Calculated properties

We ran GGA-PBE on ScNi3B in Pm-3m and found that its calculated bandgap is 0.00 eV.
When MgAu₄Sn₅ in Pmc2₁ is calculated with r²SCAN, the theoretical density is 9.94 g cm⁻³, the energy relative to the most stable decomposition products is 25 meV atom⁻¹, the E_coh per atom is 3.37 eV per atom and the N(EF) is 0.37 per eV per atom.
When GdRh3Si2 in P6/mmm is calculated with r²SCAN, the shear modulus G is 108.1 GPa and the elastic modulus (E) is 272 GPa.
In experiments on YCuP2 (Cmme), the volume is 17.13 Å³/atom (diffraction). We ran GGA-PBE on YCuP2 in P4/nmm and found that its V/N is 17.0 A^3/atom.
Measurements on TaRu (P4/mmm) find a Young's modulus of 250 GPa (L1_0). When β′-TaRu is calculated with GGA-PBE, the shear modulus G is 73 GPa and the elastic modulus (E) is 200 GPa.
As measured, AuCrS2 (R3m) has a volume of 18.78 Å³/atom (diffraction). When AuCrS₂ in P6₃/mmc is calculated with r²SCAN, the V/N is 19.3 A^3/atom.
When SrMn(AsO₄)₂ in P-3 (element: Li) is calculated with r2SCAN+U, the average Li intercalation voltage is 3.74 V and the interstitial lithium storage capacity is 123 mAh/g.
We ran r²SCAN on CsCaSb in P4/nmm and found that its net magnetic moment μ is 0.00 μ_B/atom.